First-principles data

Task: estimate the r2SCAN+D4 result for Cl5 O2 S2 (R3) (treated as non-magnetic).
Answer: volume per atom 24 Å^3/atom

Q: What does r2SCAN+U give for F2 O1 Ti1 (P3121)?
A: The net magnetization is 0.0 μ_B/atom.

Q: What does r2SCAN give for As2 Cu1 Lu1 (P4/nmm)?
A: The net magnetization is 0.0 μ_B/atom.

Q: What does r2SCAN+rVV10 give for I4 Mn1 O2 Sc2 (P-4m2)?
A: The enthalpy of formation is -2.1 eV/atom.

Task: estimate the r2SCAN result for N2 Sr1 Ti1 (P21/c).
Answer: volume per atom 16 Å^3/atom

Q: What does r2SCAN give for Mn1 Ni1 P1 (P-62m)?
A: The volume per atom is 12 Å^3/atom.

Q: What does HSE06 give for Cu1 Lu1 Te2 (P2/m)?
A: The calculated band-gap energy is 0.9 eV.

Q: What does r2SCAN give for Cu2GaAlSe4 (Pmn21) (no spin)?
A: The calculated band-gap energy is 0.8 eV.
In the lab, CuAl0.5Ga0.5Se2 (alloy) shows a band gap of 2.21 eV (single crystal, 10 K, from A exciton series, wavelength-modulated reflectivity).

Task: estimate the r2SCAN result for Li7 N3 Ni2 (P6/mmm).
Answer: calculated min. direct gap 0.26 eV

Q: What does r2SCAN give for Al1 In1 Tm6 (Fm-3m)?
A: The mass per unit volume is 9.14 g cm⁻³ and the DOS(E_F) is 0.99 per eV per atom.

Q: What does rev-vdW-DF2 give for rhombohedral CsGeCl3?
A: The volume per atom is 31 Å^3/atom.

Task: estimate the r2SCAN result for B2 Ba1 F4 O2 (P21/c).
Answer: volume per atom 14 Å^3/atom

Q: What does PBE give for Li7 N1 O2 (Immm)?
A: The enthalpy of formation is -1.1 eV/atom.

Task: estimate the r2SCAN result for KGdTe2 (R-3m).
Answer: net magnetization 0.0 μ_B/atom

Q: What does r2SCAN+rVV10 give for Bi2 Li5 Pb1 Yb2 (I4mm)?
A: The enthalpy of formation is -0.7 eV/atom.

Q: What does PBE give for Cs8 S3 (Pm-3m)?
A: The mass per unit volume is 3.23 g cm⁻³, the crystal binding energy relative to isolated atoms is 2.14 eV/atom and the DOS(E_F) is 0.12 per eV per atom.

Task: estimate the r2SCAN result for Be2 Ca1 N2 (P-3m1).
Answer: volume per atom 9 Å^3/atom
When Be2 Ca1 N2 (I4/mcm) is measured, the volume is 10.64 Å³/atom (diffraction).

Task: estimate the r2SCAN result for Cu2O(SeO4) (C2/c).
Answer: largest atomic magnetic moment 0.63 μB, magnetization 0.00 T and E(lowest non-FM order) − E(FM) -14.5 meV per magnetic atom

Task: estimate the r2SCAN result for Ge2 Li3 N9 Si4 (P1).
Answer: mass per unit volume 3.69 g cm⁻³, energy relative to the most stable decomposition products 16 meV/atom and crystal binding energy relative to isolated atoms 5.14 eV/atom

Q: What does r2SCAN give for B3 Cd5 F1 O9 (Cm)?
A: The net magnetization is 0.0 μ_B/atom.

Task: estimate the r2SCAN+U result for Gd1 Ge2 Mn1 O7 (Cmme).
Answer: largest atomic magnetic moment 6.89 μB, magnetization 0.00 T and E(lowest non-FM order) − E(FM) -3 meV per magnetic atom

Q: What does r2SCAN+rVV10 give for Co1 O4 Sr2 (I4/mmm) (remark: the magnetic order is undecided)?
A: The largest atomic magnetic moment is 1.68 μB, the magnetization is 0.27 T, the magnitude of the spin polarization at the Fermi level is 66 % and the E(lowest non-FM order) − E(FM) is 1 meV per magnetic atom.

Q: What does r2SCAN give for Al1 Ga2 La1 Mn1 (I-4m2)?
A: The volume per atom is 20 Å^3/atom.

Q: What does HSE06 give for Fe3Se4 (Pmm2)?
A: The calculated band-gap energy is 1.2 eV.
Measurements on Fe3Se4 (C2/m) find a band gap of 0 eV (metallic, no gap).